Calculated properties

Within DD-r²SCANH, the strontium telluride SrTe in P6<sub>3</sub>/mmc, no. 194 (under an applied pressure of 1.5 GPa) is found to have a calculated energy band gap of 3.12 eV. In experiments on SrTe (Fm-3m) at ambient pressure, the smallest direct gap is 3.6 eV (optical spectroscopy).

the tantalum titanium nitride TaTiN<sub>2</sub> in P321, no. 150 (same cell size and shape as TaMoN<sub>2</sub>) was studied in SG4, where its calculated energy band gap equals 0.00 eV.